α-Ga2O3: theory against experiment

### Band gap
| source | value | notes |
|---|---|---|
| PBE+D3(BJ) | 2.37 eV | calculated |
| GGA-PBE | 2.64 eV | calculated |
| r2SCAN+SOC | 3.55 eV | calculated |
| r²SCAN | 3.46 eV | calculated |
| mBJ | 4.85 eV | calculated |
| GW (G0W0@PBE) | 4.51 eV | calculated |
| HLE17 | 3.44 eV | calculated |
| GW (G0W0@r2SCAN) | 5.22 eV | calculated |
| LDA | 2.70 eV | calculated |
| PBE+D4 | 2.67 eV | calculated |
| optB86b-vdW | 2.77 eV | calculated |
| PBE0 | 5.36 eV | calculated |
| vdW-DF3-opt2 | 2.52 eV | calculated |
| GGA-PBEsol | 2.67 eV | calculated |
| experiment | 5.1 eV | α, corundum |

### Thermal expansion at 300 K
| source | value | notes |
|---|---|---|
| fully quasi-harmonic phonons in HSE06 (with r2SCAN's k-mesh correction) | 7.2 10⁻⁶/K | calculated |
| PET-OMAD-S (machine-learned potential) | 7.345 10⁻⁶/K | calculated |
| first-order quasi-harmonic phonons in HSE06 (with r2SCAN's k-mesh correction) | 7 10⁻⁶/K | calculated |
| r²SCAN | 6.513 10⁻⁶/K | calculated |
| GGA-PBEsol | 6.998 10⁻⁶/K | calculated |
| experiment | 11 10⁻⁶/K | α (corundum), powder, along c |
| experiment | 9.347 10⁻⁶/K | along c, 273 K, constant |

### Density
| source | value | notes |
|---|---|---|
| PBE0 | 6.47 g/cm³ | calculated |
| LDA | 6.574 g/cm³ | calculated |
| B3LYP | 6.3 g/cm³ | calculated |
| r²SCAN | 6.46 g/cm³ | calculated |
| r2SCAN+rVV10 | 6.5 g/cm³ | calculated |
| HSE | 6.47 g/cm³ | calculated |
| GGA-PBE | 6.16 g/cm³ | calculated |
| r2SCANh | 6.52 g/cm³ | calculated |
| r2SCAN+U | 6.46 g/cm³ | calculated |
| GGA-PBEsol | 6.396 g/cm³ | calculated |
| experiment | 6.44 g/cm³ | alpha |

### Electronic dielectric constant
| source | value | notes |
|---|---|---|
| PBE0 | 3.83 | calculated |
| r2SCAN shifted to the HSE06 gap | 3.68 | calculated |
| r²SCAN | 4.01 | calculated |
| HLE16 | 3.667 | calculated |
| r2SCAN with independent particles and HSE06's gap | 3.68 | calculated |
| HSE | 3.84 | calculated |
| r2SCAN+D4 | 4.006 | calculated |
| r2SCANh | 3.83 | calculated |
| HSE06 with independent particles, by independent particles on HSE06's bands | 3.56 | calculated |
| GGA-PBE | 4.487 | calculated |
| LDA | 4.249 | calculated |
| r2SCAN+D3(BJ)-ATM | 4.005 | calculated |
| GGA-PBEsol | 4.373 | calculated |
| experiment | 3.69 | α, corundum |

### Lattice constant a
| source | value | notes |
|---|---|---|
| r²SCAN | 4.998 Å | calculated |
| LDA | 4.961 Å | calculated |
| GGA-PBEsol | 5.006 Å | calculated |
| HSE | 4.981 Å | calculated |
| GGA-PBE | 5.066 Å | calculated |
| experiment | 4.96 Å | α, D5_1 type |
| experiment | 4.982 Å | α (corundum) |
| experiment | 4.982 Å | powder |

### Lattice constant c
| source | value | notes |
|---|---|---|
| HSE | 13.44 Å | calculated |
| r²SCAN | 13.47 Å | calculated |
| LDA | 13.33 Å | calculated |
| GGA-PBE | 13.64 Å | calculated |
| GGA-PBEsol | 13.46 Å | calculated |
| experiment | 13.439 Å | corundum |
| experiment | 13.423 Å | α, corundum |
| experiment | 13.433 Å | powder |

### Bulk modulus
| source | value | notes |
|---|---|---|
| PET-OMAD-S (machine-learned potential) | 211.3 GPa | calculated |
| GGA-PBE | 199.6 GPa | calculated |
| SevenNet-0 (machine-learned potential) | 202.2 GPa | calculated |
| r2SCAN+rVV10 | 240 GPa | calculated |
| GGA-PBEsol | 218.8 GPa | calculated |
| HSE | 236 GPa | calculated |
| r²SCAN | 235 GPa | calculated |
| GFN1-xTB (tight binding) | 138 GPa | calculated |
| SevenNet-0+D3(BJ) (machine-learned potential) | 212 GPa | calculated |
| the RPA on the bulk modulus (on r2SCAN's orbitals) | 234.1 GPa | calculated |
| AFQMC on the volume (with the RPA's size correction) | 230 GPa | calculated |
| r2SCAN+U | 235 GPa | calculated |
| PET-MAD-S 1.6 (machine-learned potential) | 222 GPa | calculated |
| experiment | 220 GPa | powder, synchrotron X-ray diffraction in a diamond-anvil cell |

### Direct gap
| source | value | notes |
|---|---|---|
| HSEsol | 4.71 eV | calculated |
| r2SCAN+D3(BJ) | 3.67 eV | calculated |
| mBJ | 4.75 eV | calculated |
| revTPSS | 3.05 eV | calculated |
| HLE16 | 3.81 eV | calculated |
| LDA (VWN) | 3.04 eV | calculated |
| GGA-PBEsol | 2.93 eV | calculated |
| LDA | 2.95 eV | calculated |
| r²SCAN | 3.72 eV | calculated |
| PBE0 | 5.61 eV | calculated |
| GW (G0W0@PBE) | 4.75 eV | calculated |
| HSE | 4.87 eV | calculated |
| RPBE+D3 | 2.94 eV | calculated |
| GW (G0W0@r2SCAN) | 5.49 eV | calculated |
| experiment | 5.3 eV | smallest direct gap, α (corundum) |
| experiment | 5.32 eV | smallest direct gap, corundum |